compound  space group  system  experiment  functional  remark  result
sodalite-type Al6Ca4O13  -  -  -  DFT-HSE06  -  calculated widest gap near the Fermi level 5.564 eV; calculated gap between filled and empty levels 5.564 eV
ordered In0.25Ga0.25Al0.5N  I-42m  neutral Ga on the N site (Ga_N), supercell of 40 atoms  -  DFT-HSE06  -  calculated widest gap near the Fermi level 1.608 eV; calculated gap between filled and empty levels 1.214 eV
Ga6InP5As2  R3m  neutral Ga vacancy (V_Ga) (site 1 of 6), supercell of 42 atoms  -  r²SCAN+D3(BJ)  doubtful: the moment doesn't fit the electron count, so bands are partly filled on this k-mesh  calculated widest gap near the Fermi level 0.609 eV; calculated gap between filled and empty levels 0.000 eV
beta-GaCuO2  -  S-for-O substitution (S_O) (site 2 of 2), on 1 of 16 sublattice sites  undoped GaCuO2 (Pna21): band gap 1.47 eV (powder, diffuse reflectance absorption edge)  GW (G0W0 from r²SCAN)  -  calculated widest gap near the Fermi level 1.022 eV; calculated gap between filled and empty levels 1.022 eV
Al6C3N2  R-3m  -  -  DFT-HSE06  doubtful  calculated widest gap near the Fermi level 0.432 eV
BiSeBr  -  neutral Se vacancy (V_Se) in a sheet, supercell of 36 atoms  -  DFT-HSE06  -  calculated widest gap near the Fermi level 1.390 eV; calculated gap between filled and empty levels 1.390 eV
Ge11Si  R3  neutral Si self-interstitial (Si_i), supercell of 48 atoms  -  DFT-HSE06  -  calculated widest gap near the Fermi level 0.405 eV; calculated gap between filled and empty levels 0.000 eV
JBW-type SiO2  -  neutral O vacancy (V_O) (site 4 of 4), supercell of 36 atoms  undoped SiO2 (quartz, P3121): band gap 9.0 eV (approximate)  DFT-HSE06  -  calculated widest gap near the Fermi level 6.743 eV; calculated gap between filled and empty levels 6.743 eV